Computed values

compound	symmetry	case	method	remark	ionization potential [eV]	measured
BiSb3Te6	Cm	atomically thin sheet, 2 monolayers	r²SCAN	-	4.79	-
(11-20)-oriented ordered Ga0.5Al0.5P surface	P3m1	5.8 Å slab	HSE06@PBE	-	6.18	-
(110)-oriented zinc-blende Si0.5Ge0.5 surface	F-43m	d_slab = 15.9 Å, hydrogen termination	optB86b-vdW	-	4.61	-
antimony selenide (Sb2Se3)	-	neutral Se vacancy (V_{Se}) (3-fold site) in a sheet, 35 atoms per supercell	HSE06@PBE	doubtful	4.99	-
CuTe2Cl	P21/c	atomically thin sheet, 1-layer-thick film	LDA	-	5.28	-
ordered Mg0.25Cd0.25Hg0.5Br2	-	atomically thin sheet	PBEsol+D3(BJ)	-	6.92	-
2H-tungsten disulfide	-	atomically thin sheet, 3 monolayers	rev-vdW-DF2	-	5.43	WS2 (R3m): ionisation energy 5.74 eV (film, 1 layer)
AlB3N4	-	sheet	LAK	-	5.81	-
InTe	P63/mmc	sheet, 3 layers	PBE+D3(BJ)	-	4.89	-
(10-10)-oriented ordered Ge0.75Sn0.25 surface	P-3m1	d_slab = 7.2 Å, hydrogen termination	PBE+D3(BJ)	-	4.50	-
(010)-oriented ordered Sb2Se1.5Te1.5 surface	C2/m	8.3 Å slab	HSE06	-	5.24	-
(001)-oriented TiGe2O6 surface	C2	17.6 Å slab	HSE06	-	9.36	-
MgO	Fm-3m	(001) surface, 4.3 Å film	SCAN	-	5.51	MgO (Fm-3m): ionisation energy 6.7 eV (MIES)
(11-20)-oriented ordered In0.5Ga0.5N surface	P3m1	10.0 Å slab	LDA	-	5.65	-
(110)-oriented zinc-blende cadmium selenide surface	-	12.9 Å slab	RPBE	-	5.57	CdSe (phase not stated): ionisation energy 6.62 eV (single crystal, (110) face, 1x1 surface)
InAlPAs	Cc	(010) surface, 12.2 Å film	HSE06@PBE	-	5.68	-